DFT results

L12 PdPt3
functional: DFT (r2SCAN)
calculated band gap in the presence of spin-orbit coupling: 0.00 eV

NiP2O6 (space group C2/c)
functional: r2SCAN+U
TN: 14 K
mean-field critical temperature: 20 K
TCW: 0.75 K
spin-wave bandwidth: 7.8 meV
maximum magnon velocity: 1.8 km/s
lowest magnon velocity: 0.95 km/s

RbNaZnTe2 (space group C2/c)
functional: r2SCAN+rVV10
E_hull: 35 meV per atom
atomization energy per atom: 2.65 eV per atom
ρ_calc: 4.11 g/cm^3
formation energy with SOC: -0.918 eV per atom

Rb3Ta2AsS11 (space group Cc)
functional: r2SCAN+rVV10
number of electrons in occupied 3p states per S atom: 4.5
band center ε_3p − E_VBM of occupied S states: -2.55 eV

PbNpF6 (space group Fm-3m)
functional: r2SCAN shifted to the HSE06 gap
lowest photon energy with direct absorption coefficient α_dir ≥ 10 μm⁻¹: 6.41 eV
direct contribution to the absorption coefficient at 589 nm: 0.00 per μm
photovoltaic efficiency limit of a 0.5 μm film from direct optical transitions: 0.0 %

Na6Cu9(PO4)8 (space group P-1)
functional: r2SCAN+U
magnetic polarization J: 0.019 T

Ca2AcUS6 (space group R3)
functional: r2SCAN+rVV10 shifted to the HSE06 gap
n(0): 2.28
ε_inf: 5.20
real refractive index (589 nm): 2.41
long-wavelength refractive-index anisotropy: 0.003
birefringence at a wavelength of 589 nm: 0.003
Vd: 12

Ce2Co15Ga2 (space group R-3m)
functional: DFT (r2SCAN)
D(EF): 0.71 per eV per atom

ZrNiPtIn (space group F-43m)
functional: DFT (r2SCAN)
ε″ (interband, 0.5 eV): 61
ε″ (interband, 0.75 eV): 48
ε″ (interband, 1 eV): 22
ε″ (interband, 1.25 eV): 12
ε″ (interband, 1.5 eV): 10
ε″ (interband, 2 eV): 15

CuCrF5 (space group C2/c)
functional: hybrid DFT (HSE06)
calculated min. direct gap: 3.77 eV

Rb3LiCr2Br9 (space group P-3m1)
functional: hybrid DFT (HSE06)
calculated min. direct gap: 0.46 eV

Ag7Zn3Al2 (space group P-1)
functional: DFT (r2SCAN)
average Bader volume per Ag atom: 19.3 Å^3
average Bader volume per Zn atom: 14.2 Å^3
average Bader volume per Al atom: 10.9 Å^3

K2H2P2O6·H2O (space group P21/c)
functional: DFT (r2SCAN)
V/N: 13.2 Å³/atom
experiment: volume = 13.05 Å³/atom (100 K, diffraction)

TlAg(SeO3)2 (space group C2/c)
functional: DFT (r2SCAN)
formation energy from the elements: -0.72 eV per atom

YNiCu2Zn (space group Imm2)
functional: DFT (r2SCAN)
D(EF): 0.52 per eV per atom

Y2Mg6Zr (space group P6/mmm)
functional: DFT (r2SCAN)
average Bader charge of Y: 0.42 e
average Bader charge of Zr: -3.70 e

OsNF3 (space group Cmcm)
functional: r2SCAN+rVV10
average Bader volume per Os atom: 10.4 Å^3
average Bader volume per N atom: 11.5 Å^3
average Bader volume per F atom: 12.2 Å^3

FeNi3 (space group I4/mmm)
functional: DFT (r2SCAN)
ε1 at 633 nm: -7.0
dielectric loss factor ε″ at 633 nm wavelength: 34

SrHgF6 (space group R-3m)
functional: DFT (r2SCAN)
shortest Hg–F bond length: 2.08 Å
shortest Sr–F bond length: 2.70 Å

KNa2SbSe4 (space group I-42m)
functional: r2SCAN+rVV10
shortest Sb–Se bond length: 2.49 Å
shortest Na–Se bond length: 2.85 Å
shortest K–Se bond length: 3.51 Å

C8H16Br4S4Sn (space group Cmcm)
functional: r2SCAN+rVV10
formation energy from the elements: -0.22 eV per atom

Pb2TcBr8 (space group C2/m)
functional: r2SCAN+rVV10
V/N: 33.2 Å³/atom

α-LaSc3(BO3)4
functional: DFT (r2SCAN)
principal EFG component Vzz at the La site: -6.58 ×10²¹ V/m²
EFG asymmetry parameter η at the La site: 0.52
magnitude of e²qQ/h at the La site: 32.8 MHz
highest zero-field quadrupole resonance frequency of the La nuclei: 6.83 MHz

LiCdWF8 (space group I-4)
functional: r2SCAN+U shifted to the HSE06 gap
n(0): 1.63
ε_inf: 2.64
real refractive index (589 nm): 1.64
long-wavelength refractive-index anisotropy: 0.057
birefringence at a wavelength of 589 nm: 0.061
Vd: 50